DFT results

formula	space group	theory	average volume per atom [Å³ per atom]	measured
BiO4Se2Y3	Amm2, no. 38	PBEsol	17.4	-
GaInO6W	P-421m, no. 113	HSE06	11.3	-
AuIn3Zr4	P4/mmm, no. 123	r2SCAN+D3(BJ)	20.9	-
CdPSSe2	C2/m, no. 12	r2SCAN+D3(BJ)	23.9	-
AlCo	P213, no. 198	HSE06	11.7	-
CrB-type GaLa	-	r²SCAN	28.1	-
CdHg2Te3	Cmc21, no. 36	r²SCAN	35.5	-
Cu5Rh2	C2/c, no. 15	PBEsol	12.1	-
CsLa2O4Rb	P-6m2, no. 187	HSE06	20.4	-
AlInMg4Ru2	C2/m, no. 12	PET-OMat-S (machine-learned potential)	18.8	-
YScCu2Ga2	P-3m1	PET-MAD-S 1.6 (machine-learned potential)	17.8	-
MoCu5	P4/mmm	MACE-MPA-0 (machine-learned potential)	12.7	-
Al4BaS8Sr	C222, no. 21	vdW-DF2	26.3	-
C4KO4Rb3	Amm2, no. 38	SevenNet-0 (machine-learned potential)	22.3	-
AlBa6Ga3Ge2Si2	P1, no. 1	r²SCAN	31.1	-
PbSnSe2	P4/nmm	PET-MAD-S 1.6 (machine-learned potential)	28.8	-
PdSiTi	Pnma, no. 62	r2SCAN+D3(BJ)	14.4	-
Al8Ir3Rh3	Pm, no. 6	PBEsol	14.7	-
BGaTa4	P4/mcc, no. 124	r²SCAN	15.2	-
NNb2Zr	P4/nmm, no. 129	PET-OMat-S (machine-learned potential)	15.6	-
ScTa6Nb2	Immm	HSE06	18.6	-
InTi3	Pm-3m, no. 221	r2SCAN+SOC	17.9	-
Co2Ni6Pt	C2/m, no. 12	PET-OMat-S (machine-learned potential)	11.4	-
PuSb	Fm-3m, no. 225	PBEsol	29.2	volume = 30.15 Å³/atom (diffraction)